Simulation summary

Q: What does HSE06 give for Sc₅BSe₄ (#87)?
A: The calculated band gap is 0.00 eV.

Q: What does DD-r2SCANH with spin-orbit coupling give for HfPbO₃ (#87)?
A: The calculated band gap is 4.22 eV.
In the lab, HfPbO3 (perovskite, Pbam) shows a band gap of 3.4 eV (optical measurement).

Task: estimate the G0W0 with spin-orbit coupling result for beta-GaS.
Answer: calculated band gap 2.83 eV
In experiments on it, the band gap is 2.5 eV.

Task: estimate the HSEsol result for Mo₁₂NbSc₇O₄₈ (#1).
Answer: calculated band gap 0.68 eV